First-principles data

| formula | space group | case | method | remark | result | observed |
|---|---|---|---|---|---|---|
| Cd2 Fe1 O6 | - | 2D slab | BLYP | doubtful: the run may have ended in a false, metastable or unconverged electronic or spin state | work function Φ 7.6 eV | - |
| Mo2 Se5 Te3 W2 | P3m1, trigonal | -3% uniaxial strain along [11-20], other dimensions held | rev-vdW-DF2 | - | computed minimum vertical band gap 0.823 eV | - |
| As2 Ga1 K2 Na1 | Ibam, orthorhombic | -2% biaxial strain in the (001) plane | PET-OMat-S (machine-learned potential) | - | atomic volume 28 Å^3/atom | unstrained As2 Ga1 K2 Na1 (Ibam): volume = 27.31 Å³/atom (diffraction) |
| ordered Hf0.25Zr0.75O2 | P-4m2, tetragonal | +3% biaxial strain in the (001) plane, other dimensions held | PET-OMat-S (machine-learned potential) | - | total energy per atom referenced to zero strain 33.74 meV per atom; ⟨σ_∥⟩ (tension positive) 14.61 GPa | - |
| As1 Mn1 | P6_3/mmc, hexagonal | on the lattice of MnSb | LAK | - | computed band gap 0.0 eV | unstrained As1 Mn1 (P63/mmc): band gap = 0 eV (metallic, no gap) |
| Ba1 Hf1 O6 Ti2 | R32, rhombohedral | - | PBEsol | - | computed band gap 0.0 eV | - |
| Hf2 S7 Se1 Sn2 | Cm, monoclinic | - | PBEsol | doubtful: the gap is so narrow that the bands may be inverted | hole effective mass (harmonic mean over directions) 0.335 m_e | - |
| Re1 S8 Ta1 V2 | P2/m, monoclinic | - | r2SCAN+D3(BJ) | - | D(E) averaged from about 0.4 eV below to about 0.4 eV above E_F 0.561 states/eV per atom | - |
| Ag2 Cl6 Li1 | P321, trigonal | - | r2SCAN | - | D(E) averaged from about 0.2 eV below to about 0.2 eV above E_F 0.523 states/eV per atom | - |
| C7 Ge5 | Cm, monoclinic | -2.25% biaxial strain in the (010) plane | GFN1-xTB (tight binding) | - | D(E) averaged from about 0.4 eV below to about 0.4 eV above E_F 0.138 states/eV per atom | - |
| AgPb2Sn2 | Ccc2 | - | r2SCAN | - | atomic volume 28 Å^3/atom | - |
| C1 Ge3 Ti4 | P-43m, cubic | - | PET-MAD-S 1.6 (machine-learned potential) | - | ΔH_f 0.2 eV per atom | - |